Pb2Ge3C (Cm), under 2 GPa pressure | r2SCAN+rVV10+SOC | density of states within about 0.2 eV of the Fermi level 0.097 states/eV per atom
NbAu2 (Cmcm) | vdW-DF-C09 | density of states within about 0.2 eV of the Fermi level 0.563 states/eV per atom
β-BaHfP2O8 | r²SCAN | static permittivity 12
BaSr3Ca2O6 (C2/m) | HLE17 | theoretical band gap 3.8 eV
2H-SiC (P63mc), +3.6% shear strain between [11-20] and [1-100] | DSH | theoretical band gap 3.3 eV [experiment: unstrained SiC (2H, P63mc): band gap 3.2 eV]
Sr2Fe2OSe2F2 (I4/mmm), under 4 GPa pressure | GGA-PBEsol (remark: without LO-TO splitting) | top optical phonon 482 cm⁻¹
ordered InP0.8Sb0.2 (I-4m2), ε_biax = -3% in the (001) plane | HSE12 | theoretical smallest direct gap 0.943 eV
CuAl2-type Ta2Ni, ε_biax = -3% in the (001) plane | HSE | volume 15 Å³ per atom [experiment: unstrained Ta2Ni (I4/mcm): volume 15.69 Å³/atom (diffraction)]
SrSeO4 (strontium selenate) (I41/a), ε_biax = -2.25% in the (001) plane | r²SCAN | strain normal to the (001) plane 2.115 %
YAu2Zn3 (P6/mmm), at the lattice parameters of YNi2Zn3 | GGA-PBEsol | resistivity times mean free path, ρλ (along c) 9.271 10⁻¹⁶ Ω m²
CsBiS2 (R3m) | GGA-PBEsol | elastic Debye temperature 205.0 K
ordered Ti0.5Zr1.5NbN3 (P-6m2) | GGA-PBEsol | elastic constant C33 586.3 GPa | elastic constant C44 120.0 GPa | Poisson's ratio (Hill average) 0.272 | longitudinal speed of sound in a polycrystal 8.134 km/s | transverse speed of sound in a polycrystal 4.549 km/s | elastic Debye temperature 680.2 K